Computed values

Experimentally, Al2Cu (I4/mcm) has a shear modulus of 41.4 GPa (4.2 K, ultrasonic pulse-echo) and a Poisson's ratio of 0.34. Experimentally, Al2Cu (theta phase, I4/mcm) has a Young's modulus of 109.9 GPa (4.2 K, pulse-echo-overlap ultrasound).
Q: What does r²SCAN give for fluorite-type Al2Cu (Fm-3m)?
A: The density of states within about 0.2 eV of the Fermi level is 0.269 states/eV per atom, the mean Fermi velocity is 11.81 10⁵ m/s, the shear modulus (Hill average) is 63.91 GPa, the Young's modulus (Hill average) is 159.8 GPa, the energy relative to the I4/mcm structure is -46.14 meV/atom and the Poisson's ratio (Hill average) is 0.250.

Q: What does HSE give for Rb3K3Te2F2 (Fmmm) (remark: doubtful: it includes the strain energy of another functional's geometry)?
A: The energy of mixing from Rb3TeF and K3TeF in the Pm-3m structure is 7.901 meV/atom.

Q: What does SCAN give for PbZn$_{4}$SeTe$_{4}$ (I4/mmm, No. 139) (remark: doubtful: it includes the strain energy of another functional's geometry)?
A: The formation energy is -0.20 eV/atom.

Q: What does r²SCAN give for BeMg$_{4}$S$_{3}$Te$_{2}$ (R3m, No. 160)?
A: The formation energy is -1.14 eV/atom.